Computed values

RbGaSi2S6 (P1) / r2SCAN / mean atomic volume 23.7 A^3/atom
Sc2MgCu2 (P4/mbm) / r2SCAN / mean atomic volume 18.2 A^3/atom
HfTa2O7 (Pnma) / r2SCAN / mean atomic volume 12.3 A^3/atom
Lu2MgHfN4 (I4/mmm) / r2SCAN / mean atomic volume 12.3 A^3/atom
Zr2SnO5 (P21) / r2SCAN / mean atomic volume 13.3 A^3/atom
Mg2Co12Ni8AlB6 (F-43m) / r2SCAN / mean atomic volume 9.9 A^3/atom
Hf3Nb2Sb3 (C2/m) / r2SCAN / mean atomic volume 20.5 A^3/atom
Ti7C6 (R-3) / r2SCAN / mean atomic volume 11.0 A^3/atom
ZnBe3Te4 (Pmn21) / r²SCAN+rVV10 / mean atomic volume 23.7 A^3/atom
EuZn7Ni8(CN)32 (I-42m) / r2SCAN / mean atomic volume 18.3 A^3/atom
La3BiO3 (C2/m) / r2SCAN / mean atomic volume 22.5 A^3/atom
LiCuMgSiS4 (Pc) / r²SCANh / mean atomic volume 19.5 A^3/atom
Zn2Ga4Se5S3 (P21) / r2SCAN / mean atomic volume 22.8 A^3/atom
Ge3As2Te6 (R-3m) / rev-vdW-DF2 / mean atomic volume 27.4 A^3/atom
Cu3NiO6 (P-3m1) / r2SCAN / mean atomic volume 11.5 A^3/atom
Be4AlC2N (P3m1) / r2SCAN / mean atomic volume 7.7 A^3/atom
ordered InTe0.5Se0.5 (R3m) / HSE06 / mean atomic volume 35.3 A^3/atom
BPS4 (P21) / r²SCAN+rVV10 / mean atomic volume 20.1 A^3/atom; vs lab value: BPS4 (I222): volume 22.15 Å³/atom (diffraction)
Nb16Sn5C12 (P-6m2) / r2SCAN / mean atomic volume 13.9 A^3/atom
Na5Al32Ge4 (P4mm) / r²SCAN+rVV10 / mean atomic volume 17.9 A^3/atom
PbTi3O7 (R-3) / r2SCAN / mean atomic volume 13.9 A^3/atom
Sc2Os (Pnma) / r2SCAN / mean atomic volume 19.5 A^3/atom
La2YMgO5Cl (P21/c) / r²SCAN+rVV10 / mean atomic volume 15.5 A^3/atom
KPd8Se4Br8 (P-4m2) / r2SCAN / mean atomic volume 27.5 A^3/atom
KTaMoO6 (Pnma) / HSE06 / mean atomic volume 16.5 A^3/atom
TiTaV2O9I (P4/n) / r²SCAN+rVV10 / mean atomic volume 15.6 A^3/atom
Ti4Cd2Zn2B7 (P-3m1) / r2SCAN / mean atomic volume 11.4 A^3/atom
RbSc3Th2Se6 (P-3m1) / r2SCAN / mean atomic volume 24.5 A^3/atom
Ca6N2Te3 (R-3c) / r²SCAN+rVV10 / mean atomic volume 24.6 A^3/atom
Nb3ReOs (R-3m) / r2SCAN / mean atomic volume 16.4 A^3/atom
ScAl2Ge2 (P-3m1) / r2SCAN / mean atomic volume 19.1 A^3/atom
BeAl15Hf7AsO40 (P1) / r²SCAN0 / mean atomic volume 10.8 A^3/atom